First-principles data

cubic perovskite lead metastannate (at 2.5 GPa) was studied in GW (G0W0 from PBE), where its theoretical minimum direct band gap equals 4.015 eV. Experiment gives PbSnO3 (Fd-3m) at ambient pressure a band gap of 2.8 eV (powder, UV-vis diffuse reflectance). Within MACE-MPA-0 (machine-learned potential), Ge3N2O3 [Cmc21] is found to have a formation energy of -0.89 eV/atom. GeSi₂ [I-4m2] (-2% uniaxial strain along [001]) was studied in PET-OMAD-S (machine-learned potential), where its average volume per atom equals 20.6 Å^3/atom. Within MACE-MPA-0 (machine-learned potential), AgAl [Fd-3m] (remark: without LO-TO splitting) is found to have an ω_max(Γ) of 217 cm⁻¹. ordered Ge₀.₂₅Si₀.₇₅O₂ [C2] (-3% uniaxial strain along [001], other dimensions held) was studied in DFT-PBEsol, where its strain energy equals 2.245 meV atom⁻¹ and its longitudinal stress in uniaxial tension (+) or compression (−) equals -1.208 GPa. Within MACE-MPA-0 (machine-learned potential), sodium lanthanum titanate (NaLaTi₂O₆) [I-42m] (remark: without LO-TO splitting) is found to have an ω_max(Γ) of 807 cm⁻¹. Within DFT-PBE, ordered GaP₀.₅As₀.₅ [P3m1] (at 4.5 GPa) is found to have a theoretical band-gap energy of 0.94 eV. In experiments on GaP0.5As0.5 (alloy, F-43m) at ambient pressure, the band gap is 2.05 eV. Within DFT-r2SCAN, rock salt tin monosulfide is found to have an average volume per atom of 24.5 Å^3/atom. In the lab, it shows a volume of 24.39 Å³/atom (diffraction). InY2AlN4 [P-4m2] was studied in DFT (LDA) (remark: doubtful: the gap is so narrow that the bands may be inverted), where its mh* (harmonic average over directions) equals 2.398 m_0. B2 MgAg was studied in DFT-PBE, where its density of states within about 0.2 eV of the Fermi energy equals 0.293 states/eV per atom, its Fermi velocity averaged over the Fermi surface equals 12.95 10⁵ m/s, its modulus of rigidity (Hill average) equals 31.08 GPa, its Hill Young's modulus EH equals 80.41 GPa, its elastic constant C11 equals 82.74 GPa and its elastic constant C12 equals 56.02 GPa. Experiment gives it a C11 of 83.8 GPa (single crystal, 300 K, ultrasonic pulse-echo) and a C12 of 56.35 GPa (beta', single crystal, 300 K). Within DFT-PBEsol, perovskite KNiF3 [Pm-3m] (remark: doubtful) is found to have an average volume per atom of 12.3 Å^3/atom. Within DFT (LDA), CuAu-ordered Ga₀.₅In₀.₅P [P-4m2] is found to have an average volume per atom of 22.3 Å^3/atom. Mg₂GeSiO₆ [R3] was studied in SevenNet-0+D3(BJ) (machine-learned potential), where its average volume per atom equals 9.4 Å^3/atom. TiWAl₂ [Pmmm] was studied in DFT-PBEsol (remark: without LO-TO splitting), where its ω_max(Γ) equals 361 cm⁻¹. Within DFT (LDA), WMoS₃Se [Cm] (+1.5% biaxial strain in the (100) plane) is found to have a theoretical minimum direct band gap of 1.229 eV. Within DFT (LDA), hawleyite (cadmium sulphide) is found to have an average volume per atom of 24.1 Å^3/atom. Measurements on CdS (F-43m) find a volume of 24.81 Å³/atom (diffraction). B₃N₂P [Imm2] (+1.6% uniaxial strain along [100], other dimensions held) was studied in DFT-PBE, where its me* equals 0.33 m_0. Within DFT-PBEsol, CsRbSnF₆ [P3m1] (+2% biaxial strain in the (10-10) plane, other dimensions held) is found to have a strain energy of 0.996 meV atom⁻¹ and an average of the two in-plane principal stresses (tension taken as positive) of 0.929 GPa. Within DFT-PBE, LiBiF6 [R-3] is found to have a me* of 1.23 m_0. Within PBE+U, RbAg₂FeO₃ [Pnma] is found to have a magnetic moment per atom of 0.00 Bohr magnetons per atom. WTiO₄ [Pmmm] was studied in DFT-r2SCAN, where its largest W–ligand distance in the first coordination shell equals 2.031 angstrom. Within PBE0@PBE, In3P2As [P3m1] is found to have a theoretical minimum direct band gap of 1.544 eV. Mg₂Zn₂S₃Se [P3m1] (+0.8% biaxial strain in the (10-10) plane) was studied in BLYP+D3, where its me* equals 0.20 m_0. Within DFT-r2SCAN, BaSrTiSnO₆ [F-43m] (remark: doubtful) is found to have a me* of 3.21 m_0. GeSO₃ [P2₁/m] was studied in DFT-PBEsol, where its theoretical minimum direct band gap equals 3.155 eV. CsRbZrF₆ [P-3m1] (+1.5% uniaxial strain along [1-100], other dimensions held) was studied in DFT-PBEsol, where its me* equals 2.88 m_0. HfTaNb₂C₄ [Cmmm] was studied in MACE-MPA-0 (machine-learned potential), where its formation energy equals -0.73 eV/atom. Within DFT (LDA), HfVTiO6 [P3m1] is found to have a density of states within about 0.2 eV of the Fermi energy of 0.315 states/eV per atom, a spin polarization near the Fermi level of 100 % and a largest local magnetic moment (spin contribution) of 0.993 μB. Within DFT-PBEsol, CaCr₂PAs [P3m1] (at 4 GPa) is found to have a magnetic moment per atom of 0.06 Bohr magnetons per atom. SnGeSiN₄ [Pm] (+2% biaxial strain in the (001) plane, other dimensions held) was studied in DFT-PBE, where its me* equals 0.24 m_0. Within DFT-r2SCAN, CsTlPtCl₃Br₃ [R3m] is found to have an elastic constant C33 of 27.10 GPa and an elastic constant C44 of 5.48 GPa. ordered Ge₀.₅Si₀.₅O₂ [P-6m2] was studied in DFT-r2SCAN, where its average volume per atom equals 18.7 Å^3/atom.